Calculated properties

CoTl$_{2}$Na$_{3}$O$_{4}$ (space group Pmn2$_{1}$) by PBE+U → average volume per atom 19.5 Å^3/atom
yavapaiite-type SnBaP$_{2}$O$_{8}$, +1.6% strain applied along the [001] axis by LDA (remark: doubtful: it includes the strain energy of another functional's geometry) → strain energy 2.223 meV atom⁻¹
Nd2CoO4 (space group Fmmm) by rigid-ion Morse (force field) (remark: not the ground state) → average volume per atom 13.6 Å^3/atom
CdHgS2 (space group P3m1) by PBEsol → modulus of rigidity (Hill average) 16.46 GPa, VRH-averaged elastic modulus E 45.29 GPa, elastic constant C$_{11}$ 84.75 GPa, elastic constant C$_{12}$ 52.96 GPa, elastic constant C$_{13}$ 44.33 GPa
SnEuN$_{2}$ (space group P3m1) by PET-OMat-S (machine-learned potential) → average volume per atom 18.5 Å^3/atom
LiSbSe2 (space group Cm) by PET-MAD-S 1.6 (machine-learned potential) (remark: without LO-TO splitting) → highest phonon wavenumber at q = 0 (without LO–TO splitting) 242 cm⁻¹
ReMo$_{2}$NbS$_{8}$ (space group P$\bar{6}$m2) by PBE+D3(BJ) → net spin moment 0.03 μ_B/atom
ordered Mg$_{0.5}$Zn$_{0.5}$O (space group P4/mmm), biaxial ε$_{∥}$ = +3%, (001) plane by PBEsol → out-of-plane strain normal to (001) -2.372 %
M'-YTaO4 (space group P2/c), started as P2/c by PBEsol → ΔE$_{f}$ -3.34 eV atom⁻¹; vs experiment: formation enthalpy -2067 kJ/mol (M' monoclinic, powder, 298 K, oxide melt solution calorimetry with literature oxide enthalpies)
high-temperature clinoenstatite (MgSiO$_{3}$) (space group C2/c), +2% strain along the [010] axis, no transverse cell relaxation by PBEsol → direction-averaged hole mass m$_{h}$ (harmonic mean) 3.528 m_0, strain energy 1.765 meV atom⁻¹, stress along the uniaxial loading direction (positive for tension) 2.983 GPa
ordered In$_{0.75}$Al$_{0.25}$N (space group Pm), +1% strain applied along the [100] axis by PET-OMAD-S (machine-learned potential) → average volume per atom 14.2 Å^3/atom
TaBiSr$_{2}$O$_{6}$ (space group Pmm2) by rVV10 (remark: doubtful) → effective mass of electrons 0.92 m_0
ordered Sn$_{0.75}$Ge$_{0.25}$ (space group P$\bar{4}$m2), biaxial ε$_{∥}$ = -0.8%, (001) plane by PET-OMAD-S (machine-learned potential) → strain energy 0.776 meV atom⁻¹, direction-averaged in-plane stress σ$_{ip}$ (positive for tension) -0.469 GPa
Si2GeSn (space group P-6m2), -1.2% biaxial strain in the (0001) plane by GFN1-xTB (tight binding) → average volume per atom 24.2 Å^3/atom
Zn$_{5}$CdS$_{6}$ (space group P3m1) by r2SCAN → average volume per atom 20.5 Å^3/atom
Y4AgHg2Ga (space group R-3m) by MACE-MPA-0 (machine-learned potential) (remark: without LO-TO splitting) → highest phonon wavenumber at q = 0 (without LO–TO splitting) 127 cm⁻¹
ordered W$_{0.25}$Mo$_{0.75}$S$_{2}$ (space group P$\bar{6}$m2), biaxial ε$_{∥}$ = -1%, (0001) plane by PBE+D3(BJ) → out-of-plane strain normal to (0001) 0.344 %
ordered Ta$_{0.5}$Nb$_{0.5}$C (space group Pmmn), same cell size and shape as TaNbN$_{2}$ by r2SCAN → electronic density of states near the Fermi level (within about 0.2 eV) 0.300 states/eV per atom
CdAs (space group Pbca), biaxial ε$_{∥}$ = -0.8%, (001) plane by PBEsol → strain energy 1.151 meV atom⁻¹, direction-averaged in-plane stress σ$_{ip}$ (positive for tension) -0.845 GPa
Ga$_{2}$ZnNa$_{6}$ (space group C2/m) by PBEsol → ΔE$_{f}$ 0.01 eV atom⁻¹
Sn2GeC (space group P-4m2) by revPBE (remark: doubtful) → electronic density of states near the Fermi level (within about 0.2 eV) 0.124 states/eV per atom
Sn$_{2}$ScAuO$_{6}$ (space group Pmm2), under an applied pressure of 10 GPa by PBEsol → average volume per atom 12.1 Å^3/atom
GaSc$_{2}$Y$_{2}$N$_{5}$ (space group Cm) by PBEsol → effective mass of electrons 0.31 m_0
Sr2CrGeO6 (space group Fm-3m), on the lattice of Sr2CrSnO6 by PBEsol → electronic density of states near the Fermi level (within about 0.2 eV) 0.408 states/eV per atom, spin polarization P close to the Fermi level 100 %, maximum atom-resolved spin moment 1.995 Bohr magnetons